First-principles data

## TlTeH (P-1, no. 2)
rVV10 results
volume: 30 Å³/atom

## ordered Sc0.5Al0.5N (C2/m, no. 12)
DFT-r2SCAN results
theoretical band gap: 1.9 eV

## RbAlTe2 (I4/mcm, no. 140)
evGW@r2SCAN results
theoretical smallest direct gap: 3.621 eV

## K2Na2Cd4BiAs3 (I4mm, no. 107)
LAK results
remark: doubtful: it includes the strain energy of another functional's geometry
energy of mixing from KNaCd2Bi2 and KNaCd2As2 in the P4mm structure: 22.14 meV/atom

## ordered Ge2.5Si1.5C (R3m, no. 160)
DFT-r2SCAN results
lowest optical phonon at the zone centre (negative if imaginary): 59.79 cm⁻¹

## Sc2RhAu (P4/mmm)
DFT-PBEsol results
density of states within about 0.2 eV of the Fermi level: 0.713 states/eV per atom
mean Fermi velocity: 4.692 10⁵ m/s
shear modulus (Hill average): 39.55 GPa
Young's modulus (Hill average): 108.0 GPa
elastic constant C11: 169.5 GPa
elastic constant C12: 113.8 GPa

## Ti3Cu (Pm-3n, no. 223)
DFT-PBEsol results
formation energy: -0.1 eV/atom

## WPd2 (Immm), +1% biaxial strain in the (001) plane
DFT-r2SCAN results
lowest optical phonon at the zone centre (negative if imaginary): 110.0 cm⁻¹

## Ba2NiGe (R3m)
DFT-r2SCAN results
phonon-limited resistivity at 300 K: 56 μΩ cm

## YInSe2 (R3m)
r2SCAN+rVV10+SOC results
formation energy: -1.5 eV/atom

## Cd4SnSb (P4/mmm)
DFT (LDA) results
volume: 25 Å³/atom

## Nb7Ge (Pm-3, no. 200)
HISS results
lowest optical phonon at the zone centre (negative if imaginary): 123.4 cm⁻¹

## ordered Hf0.75Zr0.25 (Pmm2, no. 25)
DFT-HSE06 results
theoretical band gap: 0.0 eV

## rhombohedral KNbO3 (R3m)
RS-DDH results
theoretical band gap: 3.9 eV

## Al7P4Sb3 (R3m, no. 160)
optB88-vdW results
remark: doubtful: it includes the strain energy of another functional's geometry
formation energy: -0.4 eV/atom

## ordered Sc0.75Al0.25N (R-3m, no. 166), (0001) plane strained biaxially by -1%
DFT-PBEsol results
lattice constant a: 3.066 Å
lattice constant c: 30.29 Å
density: 4.403 g/cm³
mean distance to the nearest neighbour: 2.162 Å
shortest distance from Sc to its first shell of neighbours: 2.198 Å
longest distance from Sc to its first shell of neighbours: 2.202 Å

## Hf4AuSiC2 (P-6m2, no. 187)
r2SCAN+SOC results
volume: 16 Å³/atom

## V4CuZn (P4/mmm)
DFT-HSE06 results
theoretical band gap: 0.0 eV

## In2H2O2SeS (Pm, no. 6)
DFT-r2SCAN results
lattice constant a: 6.034 Å
lattice constant b: 3.734 Å
lattice constant c: 6.262 Å
density: 4.710 g/cm³
mean distance to the nearest neighbour: 1.630 Å
β of the conventional cell: 110.5 °

## ordered Sr0.5Ca1.5NF (R-3m, no. 166)
DFT-PBEsol results
transverse speed of sound in a polycrystal: 3.571 km/s
elastic Debye temperature: 467.3 K

## RuTi2 (I4/mmm)
PET-OMAD-S (machine-learned potential) results
shear modulus (Hill average): 81.18 GPa
Young's modulus (Hill average): 207.8 GPa
elastic constant C11: 315.9 GPa
elastic constant C12: 79.66 GPa
elastic constant C13: 93.56 GPa
elastic constant C33: 253.3 GPa

## BaMgBiF (P4/nmm, no. 129)
PBE0 results
theoretical band gap: 2.2 eV
experimental value: band gap 0.9 eV (LaOAgS-type (1111) tetragonal, powder, diffuse reflectance)

## RbTl2NbSe4 (I-42m, no. 121)
r2SCAN+rVV10 results
hole mass (harmonic mean over directions): 0.538 m_e

## Ti6Al3C2N (Cm, no. 8)
optB86b-vdW results
theoretical band gap: 0.0 eV

## AgAlSeTe (Cc, no. 9)
mBEEF results
theoretical band gap: 1.8 eV

## Nb3W2Mo (P2/m), +2.25% uniaxial strain along [001]
PET-OMat-S (machine-learned potential) results
volume: 17 Å³/atom

## Sn3Se2 (I4/mmm, no. 139)
LAK results
remark: doubtful: it includes the strain energy of another functional's geometry
formation energy: 0.1 eV/atom

## ordered VNbMo0.5W0.5P3 (R3, no. 146)
LAK results
theoretical band gap: 0.0 eV

## ordered Ba0.25Sr0.75S (Cmmm, no. 65)
PET-OMat-S+D3(BJ) (machine-learned potential) results
shear modulus (Hill average): 31.32 GPa
Young's modulus (Hill average): 77.55 GPa
Poisson's ratio (Hill average): 0.238
longitudinal speed of sound in a polycrystal: 4.850 km/s
transverse speed of sound in a polycrystal: 2.843 km/s
elastic Debye temperature: 307.9 K

## NaAg2AlF6 (Fm-3m, no. 225)
HSE12s results
theoretical smallest direct gap: 5.319 eV

## Ti2VRh9 (P-3m1, no. 164)
DFT (LDA) results
remark: doubtful: it includes the strain energy of another functional's geometry
energy of mixing from TiRh3 and VRh3 in the Pm-3m structure: -7.481 meV/atom

## SrAg2O2 (P-3m1)
SevenNet-0 (machine-learned potential) results
bulk modulus: 86 GPa